Simulation summary

CoNiSi4 (R-3m) by PBEsol, at 300 K with vibrations → V(300 K) from PBEsol including phonons 12.78 Å3/atom
AgV2O6 (P-1) by Boltzmann equation in r2SCAN+U → coherence fraction κ_C/κ_L at 300 K (r2SCAN+U, BTE) 6.27 %, average frequency-normalised phonon broadening at 300 K from r2SCAN+U Boltzmann transport calculations 2.29 %
In2GeS (I-42d) by HSE06+D3 → maximum phonon frequency ω_max at Γ (HSE06, no NAC) 263 1/cm, dS/dΩ of the strongest Raman line with ω > 50 cm⁻¹ (HSE06) 10216.1 10⁻⁹ per cm and steradian, integrated intensity of the strongest Raman mode normalized to the total spectral area, calculated with HSE06 56 %, sum of HSE06 scattering efficiencies of all Raman peaks above 50 cm⁻¹ excluding longitudinal optical phonons 18270.4 10⁻⁹ per cm and steradian, HSE06 Raman shift of the most intense line 146 1/cm
BiNiO4 (I41md) by r2SCAN+U (remark: without scattering by spins) → κ_ph,a (300 K, r2SCAN+U BTE) 6.53 W/mK, lattice contribution to the thermal conductivity along b at 300 K (Peierls–Boltzmann equation, r2SCAN with a Hubbard U correction) 6.53 W/mK, lattice thermal conductivity along the c axis at 300 K (BTE, r2SCAN+U) 10.17 W/mK, r2SCAN+U Boltzmann-transport lattice thermal conductivity κ_l along the highest-κ direction at 300 K 10.17 W/mK, κ_l,avg (300 K, isotopically pure, BTE, r²SCAN+U) 7.78 W/mK
TmCuMo2O8 (C2/c) by HSE06 hybrid DFT (remark: 4f levels left out) → calculated E_g 1.4 eV
Sc4Ga3Ge (Imm2) by r2SCAN meta-GGA → density ρ 4.88 g/cm^3, signed distance to the hull of all other phases (positive above) 7 meV per atom, cohesive energy 4.31 eV/atom, DOS at E_F 0.79 per eV per atom
Bi2Ir2O7 (Fd-3m) by r2SCAN meta-GGA → magnetization M 0.0 μB/atom
HfSb (P213) by r2SCAN meta-GGA → modulus of elasticity in shear 59.5 GPa, E 153 GPa
Ca3LaIn4 (R-3m) by r2SCAN+rVV10 → density ρ 5.21 g/cm^3, signed distance to the hull of all other phases (positive above) 9 meV per atom, cohesive energy 3.28 eV/atom, DOS at E_F 0.53 per eV per atom
HgBe2Se3 (Cc) by strained cells' levels (r2SCAN, without spin-orbit coupling) → DP constant for holes 1.5 eV
Ge3P4 (P-43m), temperature: 300 by HSE06 hybrid DFT → HSE06 lattice thermal conductivity κ_lat in the c direction at 300 K from the phonon Boltzmann equation 24.67 W/mK
ferroelectric LiNbO3 (R3c) by r2SCAN meta-GGA (remark: without LO-TO splitting) → highest Γ-point phonon frequency 889 1/cm; vs measured: LiNbO3 (R-3): highest zone-centre phonon = 738 cm⁻¹ (powder, Raman scattering)